{"compound": "BFe", "space_group": "I41/amd", "method": "PBE", "volume per atom [Å³ per atom]": 8.0, "observed": "BFe (Pnma): volume = 8.23 Å³/atom (300 K, diffraction)"}
{"compound": "AsTi", "space_group": "P63/mmc", "method": "r2SCAN", "volume per atom [Å³ per atom]": 17.3}
{"compound": "MoNiSi", "space_group": "Pnma", "method": "r2SCAN", "volume per atom [Å³ per atom]": 12.6}
{"compound": "AgAl2Cl8", "space_group": "C2/m", "method": "r2SCAN+rVV10", "volume per atom [Å³ per atom]": 26.5}